First-principles data

Calculations on LuNi5 [P6/mmm] with r²SCAN yield an energy of formation of -0.30 eV per atom.
Calculations on CdZn$_4$Se$_5$ [I$\bar{4}$m2] with strained cells' stresses (r2SCAN) yield a longitudinal modulus, as AMSET was given it of 97 GPa.
Calculations on Sc$_2$SiCl$_2$ [R$\bar{3}$m] with r2SCAN+D4 yield a density of 2.83 g/cm³, an energy above competing phases of 33 meV/atom and a states at Fermi level of 0.25 per eV per atom.
Calculations on ZnSiAsP [I2$_1$2$_1$2$_1$] with perturbation theory (r2SCAN) yield an electronic permittivity, as AMSET was given it of 10.2.
With GGA-PBEsol, we obtain for TiVPbC [P$\bar{3}$m1] a logarithmic mean energy of the phonons that couple of 25.9 meV, a London penetration depth without defects of 54 nm, a coherence length without defects of 2419 nm and a product of λ and the phonons' mean square energy of 464 meV².
Calculations on Cd$_2$Sn$_2$As$_3$P [C2] (temperature: 300) with Boltzmann equation in PET-MAD, on a structure that the potential relaxed and DFT didn't yield a share of the lattice thermal conductivity that is tunnelling between modes at 300 K by the Boltzmann equation in a learned potential of 0.69 %, a share of the heat-carrying phonons' scattering that is by four-phonon collisions at 300 K by the Boltzmann equation in a learned potential of 15.0 %, a free path beyond which half of the heat is carried at 300 K by the Boltzmann equation in a learned potential of 337.9 nm, a lattice thermal conductivity along a at 300 K by the Boltzmann equation in a learned potential of 11.13 W/(m K), a lattice thermal conductivity along b at 300 K by the Boltzmann equation in a learned potential of 10.33 W/(m K) and a lattice thermal conductivity along c at 300 K by the Boltzmann equation in a learned potential of 9.79 W/(m K).
Calculations on spinel MgRh$_2$O$_4$ [Fd$\bar{3}$m] with r2SCAN+U yield a net moment of 0.00 μB per atom.
With r2SCAN+rVV10, we obtain for Ba3Ge2As4 [P21/c] a bulk modulus of 43 GPa.
Calculations on CuMg2InS4 [Pmn21] (temperature: 300, grain: 20) with r2SCAN+rVV10 yield a lattice thermal conductivity in its best direction at 300 K by the Boltzmann equation in r2SCAN of 7.04 W/(m K), a mean lattice thermal conductivity with one isotope of each element at 300 K by the Boltzmann equation in r2SCAN of 6.38 W/(m K), a share of the heat-carrying phonons' scattering that is by four-phonon collisions at 300 K by the Boltzmann equation in r2SCAN of 14.6 %, a free path beyond which half of the heat is carried at 300 K by the Boltzmann equation in r2SCAN of 131.5 nm, a lattice thermal conductivity along a at 300 K by the Boltzmann equation in r2SCAN of 7.04 W/(m K) and a lattice thermal conductivity along b at 300 K by the Boltzmann equation in r2SCAN of 5.42 W/(m K).
With r2SCAN+rVV10, we obtain for Ca$_5$Al$_2$Sb$_6$(120) surface [Pbam] a surface energy of 0.80 J/m².
Calculations on In3Al5O12 [Ia-3d] with LDA yield a reflectance at 58.4 nm by TDDFT of 13.8 %, a reflectance at 30.4 nm by TDDFT of 0.94 %, a depth of absorption at 58.4 nm by TDDFT of 7.9 nm and a depth of absorption at 30.4 nm by TDDFT of 14.6 nm.
Calculations on Cu2ZnSiTe4 [I-4] (temperature: 300, mass of: Cu, mass: 107.9) with Boltzmann equation in r2SCAN+rVV10, with Cu's mass set to 107.9 yield a share of the lattice thermal conductivity that is tunnelling between modes at 300 K by the Boltzmann equation in r2SCAN, with one element's mass changed of 1.23 %, a share of the heat-carrying phonons' scattering that is by four-phonon collisions at 300 K by the Boltzmann equation in r2SCAN, with one element's mass changed of 11.8 %, a free path beyond which half of the heat is carried at 300 K by the Boltzmann equation in r2SCAN, with one element's mass changed of 212.0 nm, a lattice thermal conductivity along a at 300 K by the Boltzmann equation in r2SCAN, with one element's mass changed of 5.78 W/(m K), a lattice thermal conductivity along b at 300 K by the Boltzmann equation in r2SCAN, with one element's mass changed of 5.78 W/(m K) and a lattice thermal conductivity along c at 300 K by the Boltzmann equation in r2SCAN, with one element's mass changed of 5.74 W/(m K).
With Boltzmann equation in r2SCAN, with Ca's mass set to 87.6, we obtain for Ca$_2$Sn$_3$O$_8$ [C2/m] (temperature: 300, mass of: Ca, mass: 87.6) a mean lattice thermal conductivity at 300 K by the Boltzmann equation in r2SCAN, with one element's mass changed of 9.81 W/(m K), a lattice thermal conductivity in its best direction at 300 K by the Boltzmann equation in r2SCAN, with one element's mass changed of 11.76 W/(m K), a lattice thermal conductivity in its worst direction at 300 K by the Boltzmann equation in r2SCAN, with one element's mass changed of 7.10 W/(m K), a ratio of the best direction's lattice thermal conductivity to the worst's at 300 K by the Boltzmann equation in r2SCAN, with one element's mass changed of 1.66, a mean lattice thermal conductivity with one isotope of each element at 300 K by the Boltzmann equation in r2SCAN, with one element's mass changed of 9.97 W/(m K) and a mean width of the phonons, as a share of their frequency, at 300 K by the Boltzmann equation in r2SCAN, with one element's mass changed of 1.32 %.
With r²SCAN, we obtain for L21 YAu$_2$In a net moment of 0.00 μB per atom.
With Eliashberg theory (on r2SCAN's linear response, with PBEsol's spin-orbit correction), we obtain for LuPdIn [P-62m] a Sommerfeld coefficient γ in r2SCAN, with any correction for spin-orbit coupling of 7.86 mJ/(mol K²), a superconducting temperature by anisotropic Eliashberg theory in r2SCAN, with any correction for spin-orbit coupling of 1.2 K, an electron-phonon coupling λ of 0.55, a superconducting temperature by isotropic Eliashberg theory of 1.1 K, a spread of the superconducting gap over the Fermi surface in r2SCAN, with any correction for spin-orbit coupling of 32 % and a London penetration depth without defects of 62 nm.
Calculations on Li2HgSiTe4 [I-42m] with r2SCAN's bands fitted to HSE06's (with spin-orbit coupling) yield a band gap of the bands used, in HSE06 with spin-orbit coupling of 1.31 eV.
Calculations on CuFeO$_3$ [R$\bar{3}$] with Boltzmann equation in r2SCAN+U yield a share of the lattice thermal conductivity that is tunnelling between modes at 300 K by the Boltzmann equation in r2SCAN+U of 2.21 % and a mean width of the phonons, as a share of their frequency, at 300 K by the Boltzmann equation in r2SCAN+U of 1.39 %.
Calculations on Mn$_2$Fe$_3$Al$_4$ [P$\bar{3}$m1] with r²SCAN yield a resistivity times mean free path of 11.8 10⁻¹⁶ Ω m², a resistivity times mean free path, along the best axis of 10.7 10⁻¹⁶ Ω m², a resistivity times mean free path, along the worst axis of 12.4 10⁻¹⁶ Ω m² and a spin polarisation of the current, negative for the minority spin of 77 %.
With r²SCAN, we obtain for ZnSO$_3$ [Pnma] a net moment of 0.00 μB per atom.
With r²SCAN, we obtain for hexagonal TbCo4Ga [P6/mmm, hexagonal] a volume of 14.3 Å³ per atom.
Calculations on Dy$_3$Ni$_7$Be$_2$ [R$\bar{3}$m] with r²SCAN yield a density of 9.42 g/cm³, an energy above competing phases of -5 meV/atom and a states at Fermi level of 0.41 per eV per atom.
Calculations on Cu$_2$Nb$_2$O$_7$ [P$\bar{1}$] with r2SCAN+U, from the elastic constants yield a longitudinal sound speed of a polycrystal of 5.03 km/s, a shear sound speed of a polycrystal of 2.74 km/s and a Debye temperature from the elastic constants of 374 K.
Calculations on GaAlBi$_2$ [R3m] with Boltzmann equation in r2SCAN+rVV10 (remark: without scattering by electrons; metallic, and in good metals electrons carry most of the heat; the lattice part leaves out scattering by electrons, so may be too high) yield a ratio of the best direction's lattice thermal conductivity to the worst's at 300 K by the Boltzmann equation in r2SCAN of 1.08, a lattice thermal conductivity in its worst direction at 300 K by the Boltzmann equation in r2SCAN of 16.39 W/(m K) and a mean lattice thermal conductivity in r2SCAN with dispersion forces at 300 K of 17.3 W/(m K).
When ZnV2O6 (C2/m) is measured, the smallest direct gap is 2.6 eV (powder, diffuse reflectance). Calculations on ZnV2O6 [Pbcn] with r2SCAN+U yield a calculated least direct gap of 2.51 eV.
Calculations on ullmannite-type PdSbS [P213] with r²SCAN yield a net moment of 0.00 μB per atom.
Calculations on ilmenite-type MgGeO$_3$ (temperature: 300, grain: 20) with HSE06 yield a lattice thermal conductivity in its best direction at 300 K by the Boltzmann equation in HSE06 of 17.48 W/(m K), a mean lattice thermal conductivity with one isotope of each element at 300 K by the Boltzmann equation in HSE06 of 16.72 W/(m K), a share of the heat-carrying phonons' scattering that is by four-phonon collisions at 300 K by the Boltzmann equation in HSE06 of 3.2 %, a free path beyond which half of the heat is carried at 300 K by the Boltzmann equation in HSE06 of 62.7 nm, a lattice thermal conductivity along a at 300 K by the Boltzmann equation in HSE06 of 17.48 W/(m K) and a lattice thermal conductivity along b at 300 K by the Boltzmann equation in HSE06 of 17.48 W/(m K).
Calculations on CdBeS$_2$ [I$\bar{4}$2d] with HSE06 yield an energy of formation of -0.94 eV per atom.
Calculations on GeAsSe [Pnna] with r2SCAN+rVV10 yield a lattice thermal conductivity along a at 300 K by the Boltzmann equation in r2SCAN of 4.83 W/(m K), a lattice thermal conductivity along b at 300 K by the Boltzmann equation in r2SCAN of 5.25 W/(m K), a lattice thermal conductivity along c at 300 K by the Boltzmann equation in r2SCAN of 0.80 W/(m K), a free path beyond which half of the heat is carried at 300 K by the Boltzmann equation in r2SCAN of 48.4 nm, a mean lattice thermal conductivity with one isotope of each element at 300 K by the Boltzmann equation in r2SCAN of 3.74 W/(m K) and a share of the heat-carrying phonons' scattering that is by four-phonon collisions at 300 K by the Boltzmann equation in r2SCAN of 10.4 %.
With r²SCAN, we obtain for YZrN$_2$ [R$\bar{3}$m] a density of 6.58 g/cm³, an energy above competing phases of -8 meV/atom and a states at Fermi level of 0.23 per eV per atom.
Calculations on double perovskite Ba$_2$NiMoO$_6$ (temperature: 300) with Boltzmann equation in PBEsol (remark: without scattering by spins) yield a mean lattice thermal conductivity at 300 K by the Boltzmann equation in PBEsol of 6.05 W/(m K), a lattice thermal conductivity in its worst direction at 300 K by the Boltzmann equation in PBEsol of 6.05 W/(m K) and a ratio of the best direction's lattice thermal conductivity to the worst's at 300 K by the Boltzmann equation in PBEsol of 1.00.
Calculations on Pt$_2$Sn$_3$ [P6$_3$/mmc] with r²SCAN yield a shear modulus of 35 GPa and a Young's modulus of 97 GPa.
Calculations on B$_4$C [Cm] with HSE06 yield a lattice thermal conductivity in its best direction at 300 K by the Boltzmann equation in HSE06 of 190.06 W/(m K).